{"compound": "2H-SnS2", "space_group": "P-3m1", "system": "-2.4% biaxial strain in the (0001) plane, other dimensions held", "observed": "unstrained SnS2 (P-3m1): band gap = 2.34 eV (indirect absorption edge at 5-300 K)", "method": "GW (G0W0 from PBE)", "calculated band gap [eV]": 2.15}
{"compound": "beryllium selenide", "space_group": "P42/mnm, tetragonal", "observed": "BeSe (F-43m): band gap = 4.2 eV", "method": "r²SCAN", "calculated band gap [eV]": 3.34}
{"compound": "YGa2InN4 (yttrium gallium indium nitride)", "space_group": "Pmm2, orthorhombic", "method": "rSCAN", "calculated band gap [eV]": 0.39}
{"compound": "Pb2ZrHfO6 (lead zirconium hafnium oxide)", "space_group": "P4mm, tetragonal", "method": "HSE06", "calculated band gap [eV]": 3.23}